Benchmark for skippenite (Bi2TeSe2) (R-3m)

Volume. Calculations give 30.93 Å³/atom with r2SCAN+D3, 31.25 Å³/atom with r2SCAN+D4, 32.23 Å³/atom with r2SCAN, 30.44 Å³/atom with BLYP+D3(BJ), 30.66 Å³/atom with optB86b-vdW, 30.18 Å³/atom with MACE-MPA-0+D3(BJ) (machine-learned potential), 28.18 Å³/atom with PET-OMAD-S+D3(BJ) (machine-learned potential), 34.08 Å³/atom with BEEF-vdW, 30.79 Å³/atom with rev-vdW-DF2, 28.93 Å³/atom with HSE06+D3, 29.03 Å³/atom with LDA, 30.94 Å³/atom with r2SCAN+rVV10, 30.83 Å³/atom with r2SCAN+D3(BJ) and 31.87 Å³/atom with rVV10. Measurements give 29.43 Å³/atom (diffraction).